Simulation summary

formula, space group, system, functional, remark, volume [Å³ per atom], experiment
Co4ZnGaN2, P-6m2, -, DFT (r2SCAN), -, 10.0, -
TiRh2Al5, Cm, -0.8% uniaxial strain along [001], r²SCAN+D3(BJ), -, 14.5, -
Ni2CuGa, "P4/mmm, #123", -, DFT (PBEsol), -, 11.2, -
V5Si, "Cmmm, #65", "biaxial ε∥ = -2%, (001) plane", PET-MAD-S 1.6 (machine-learned potential), -, 12.9, -
YFeIn, "C2/m, #12", 6 GPa, DFT (PBEsol), -, 19.1, -
magnesium orthosilicate, "P-3m1, #164", -, PET-OMAD-S (machine-learned potential), -, 10.5, Mg2SiO4 (Pnma): volume = 10.34 Å³/atom (diffraction)
MgGa2GeN4, Pmm2, -, MACE-MPA-0+D3(BJ) (machine-learned potential), -, 11.7, -
Cu3Au-type ScIr3, -, -, HISS, -, 14.8, -
Mn5Fe, "Cm, #8", "biaxial ε∥ = +1.6%, (100) plane", hybrid DFT (HSE06), "doubtful: the cells may differ in a second way, such as a distortion that only some of them made, so their differences needn't come from the stated change", 10.2, -
Z phase (NbCrN), -, -, DFT (PBEsol), -, 10.9, volume = 11.36 Å³/atom (diffraction)
CaWO4, I41/a, -, hybrid DFT (HSE06), -, 13.2, "volume = 13.04 Å³/atom (298 K, diffraction)"
CuNCO, "P2_1/m, #11", -, HSE06+D3, -, 14.5, -
BiInOS2, P4/nmm, -, r²SCAN+rVV10, -, 19.7, -
tantalum, "Cccm, #66", -, MACE-MPA-0 (machine-learned potential), -, 18.4, "Ta (P-421m): volume = 18.44 Å³/atom (295 K, diffraction)"
C7H5IO2, "P2_1, #4", 3 GPa, r²SCAN+D3(BJ), -, 10.1, "C7H5IO2 (P21) at ambient pressure: volume = 11.98 Å³/atom (153 K, diffraction)"
UV2, "Fd-3m, #227", +3% axial strain in the [001] direction, DFT (PBEsol), -, 15.7, -